Heusler NbCo2Al (space group Fm-3m, cubic), 2 GPa by PBEsol+SOC -> density of states within about 0.2 eV of the Fermi energy 0.398 states/eV per atom, highest spin moment of any atom 0.985 μ_B, maximum magnitude of the site-projected orbital moment 0.034 μ_B; vs measured: NbCo2Al (Fm-3m) at ambient pressure: ordered moment = 0.67 μB (for Co)
Ga1 In2 S1 (space group Cmcm, orthorhombic), (010)-plane biaxial strain: -2% by HSE06 -> density of states within about 0.2 eV of the Fermi energy 0.281 states/eV per atom, mean in-plane normal stress in the tension-positive convention -2.171 GPa
Mo1 Nb2 Ta1 W4 (space group R-3m, rhombohedral) by LDA -> density of states within about 0.2 eV of the Fermi energy 0.498 states/eV per atom
Br6 Mn1 Ru1 (space group C2/m, monoclinic) by vdW-DF2 -> density of states within about 0.2 eV of the Fermi energy 0.667 states/eV per atom, spin polarization around the Fermi energy -17.15 %, highest spin moment of any atom 4.049 μ_B
Al8 Au1 (space group I4/mmm, tetragonal) by WC -> density of states within about 0.2 eV of the Fermi energy 0.330 states/eV per atom
Mo5 Nb2 (space group I4/mmm, tetragonal) by r²SCAN -> density of states within about 0.2 eV of the Fermi energy 0.508 states/eV per atom, Hill-averaged shear modulus GH 105.2 GPa, polycrystalline Young's modulus (Hill) 275.9 GPa, stiffness matrix element C11 442.8 GPa, stiffness matrix element C12 148.3 GPa, stiffness matrix element C13 145.4 GPa
Nb5MoSn2 (space group P-4m2) by WC -> density of states within about 0.2 eV of the Fermi energy 1.173 states/eV per atom
Al4 Ni1 Ru3 (space group Cmmm, orthorhombic) by GGA-PBEsol -> density of states within about 0.2 eV of the Fermi energy 0.530 states/eV per atom